crystal & symmetry & system & functional & remark & magnetic moment [μB per atom] & observed \\
\hline
tetragonal Fe3Co3Ga2C & P4mm, no. 99 & under 3 GPa pressure & DFT (PBE) & - & 0.81 & - \\
trigonal V3Co2NiSi3 & P3m1, no. 156 & -0.8% uniaxial deformation along [1-100] & DFT (r2SCAN) & doubtful: the run may have ended in a false, metastable or unconverged electronic or spin state & 0.11 & - \\
trigonal RuCrN2 & P3m1, no. 156 & - & DFT (LDA) & - & 0.52 & - \\
Fe3Ni3AlSb & Amm2 & -0.75% biaxial strain in the (001) plane & DFT (PBEsol) & - & 0.77 & - \\
B2 NiGa & Pm-3m, no. 221 & keeping the NiAl lattice & DFT (r2SCAN) & - & 0.00 & - \\
V2SSe2 & P-3m1 & at 1 GPa & DFT (LDA) & - & 0.62 & - \\
CrNbSe4 & - & two-dimensional crystal, strained +2.4% along both in-plane axes & hybrid DFT (HSE06) & doubtful: the run may have ended in a false, metastable or unconverged electronic or spin state & 0.51 & - \\
RbCrMo2O8 & P-3 & - & DFT (r2SCAN) & - & 0.25 & - \\
MnSnSe3 & R3 & +2% uniaxial strain along [0001], other dimensions held & DFT (PBE) & - & 0.70 & - \\
monoclinic manganese diiodide (MnI2) & C2/m, no. 12 & - & DFT (PBE) & - & 0.00 & - \\
trigonal SrMn2As2 & P-3m1, no. 164 & ferromagnetic & WC & - & 0.93 & - \\
rhombohedral CuGaCr2Se6 & R3, no. 146 & -0.5% uniaxial deformation along [0001] & DFT (PBE) & - & 0.44 & - \\
tetragonal NiZn & P4/mmm, no. 123 & keeping the PdZn lattice & RPBE & - & 0.00 & - \\
cubic EuBaHfTiO6 & F-43m, no. 216 & ε_biax = -3% in the (001) plane & DFT (r2SCAN) & - & 0.70 & - \\
rhombohedral Mn2NiCuSb2 & R3m, no. 160 & -0.8% uniaxial deformation along [0001] & DFT (PBEsol) & - & 1.42 & - \\
Heusler MnFe2Si & - & - & DFT (r2SCAN) & - & 0.75 & saturation moment per atom = 0.525 μB (magnetization) \\
elpasolite Rb2KFeF6 & - & - & revPBE & - & 0.50 & - \\
VWS2Se2 & P3m1 & - & DFT (PBE) & - & 0.14 & - \\
hexagonal Ca6MnN5 & P6_3/mcm, no. 193 & AFM, alternating (0001) planes & DFT (PBEsol) & - & 0.00 & - \\
Rh2AuAg & P2/m & on the lattice of Pt2AuAg & revPBE & - & 0.16 & - \\
orthorhombic Ni3Pd3InSn & Pmm2, no. 25 & - & AM05 & - & 0.18 & - \\
monoclinic cobalt monoaluminide (CoAl) & Cm, no. 8 & - & DFT (PBE) & - & 0.14 & - \\
tetragonal lead ferrotantalate (Pb2FeTaO6) & P4/mmm, no. 123 & [110], [001] shear strain component = +5.4% & PBE+U & not the ground state & 0.50 & - \\
tetragonal manganese gallium nitride (Mn3GaN) & P4/mmm, no. 123 & ε_biax = +3% in the (001) plane & DFT (PBEsol) & not the ground state & 0.00 & - \\